First-principles data

According to DFT-PBEsol, CuZn (#166) has a volume of 12.4 Å³ per atom. In experiments on CuZn (Pm-3m), the volume is 12.77 Å³/atom (diffraction). According to DFT-PBE, Zr₂TaNb₂N₅ (#44) has a formation energy of -1.28 eV per atom. According to DFT-PBEsol, the (110) surface of SnS (Pnma) (9.4 Å film) has a surface energy of 0.45 J/m². According to DFT (LDA), the (100) surface of MgW (#65) (11.8 Å slab) has a density of states within about 0.2 eV of the Fermi level of 0.774 states/eV per atom.